compound & space group & case & measured & method & remark & result \\
\hline
MgSnSSe & - & freestanding sheet, in-plane ε$_{xx}$ = ε$_{yy}$ = +1.5% & - & DFT-PBEsol & - & mean NN distance 2.561 Å; thickness t measured between outermost atomic centres 4.661 Å; minimum first-shell distance around Se 2.759 Å; longest Se bond length in the first coordination shell 2.759 Å \\
rhombohedral Zn$_{17}$Y$_2$ & R$\bar{3}$m, No. 166 & -1.2% isotropic strain within the (0001) plane & unstrained Zn17Y2 (R-3m): volume = 16.07 Å³/atom (diffraction) & MACE-MPA-0 (machine-learned potential) & - & average volume per atom 15.7 Å3/atom \\
monoclinic BeCd$_3$S$_2$Te$_2$ & Pm, No. 6 & -0.75% isotropic strain within the (001) plane & - & hybrid DFT (HSE06) & - & calculated energy band gap 1.26 eV \\
rhombohedral LiCs$_5$SbAs & R3m, No. 160 & - & - & DFT-PBEsol & - & electron band mass 0.18 m0 \\
tetragonal Sn$_2$Cu$_2$U & P4/nmm, No. 129 & - & - & PBEsol+SOC & - & net magnetization 0.42 μ_B/atom \\
dimorphite (As4S3) & Pnma & - & - & r2SCAN+D3(BJ) & - & hole effective mass (harmonic mean over directions) 2.342 m0 \\
cubic lanthanum aluminate & Pm$\bar{3}$m, No. 221 & - & LaAlO3 (perovskite, R-3c): band gap = 5.6 eV & HSE06@PBE & - & calculated minimum direct energy gap 5.338 eV \\
orthorhombic Cu$_2$BeSiS$_4$ & Ama2, No. 40 & - & - & PET-OMAD-S (machine-learned potential) & - & shear modulus (VRH average) 40.25 GPa; VRH Young's modulus 105.4 GPa; maximum zone-centre phonon frequency ω$_{max}$ of the modelled cell 568.5 cm-1; relative energy vs. I$\bar{4}$2m ordering 0.460 meV/atom; Poisson's ratio (Hill) 0.309; aggregate compressional wave velocity V$_P$ 6.262 km s⁻¹ \\
monoclinic AgVO$_3$ (silver metavanadate) & C2/m, No. 12 & - & AgVO3 (orthorhombic): density = 5200 kg/m³ & DFT (r2SCAN) & - & crystallographic density D$_x$ 4.806 g/cm³; mean NN distance 1.844 Å; lattice constant a 11.36 Å; b-axis length 3.621 Å; c 7.492 Å; cell angle beta (conventional cell) 112.0 deg \\
trigonal MnFe$_2$ & P$\bar{3}$m1, No. 164 & - & - & hybrid DFT (HSE06) & doubtful: it includes the strain energy of another functional's geometry & ΔH$_f$ 0.55 eV/atom \\
tetragonal NiAg$_8$ & I4/mmm, No. 139 & - & - & EAM (force field) & - & average volume per atom 16.6 Å3/atom \\
PSO & I4/mmm & - & - & DFT (r2SCAN) & - & ΔH$_f$ -0.10 eV/atom \\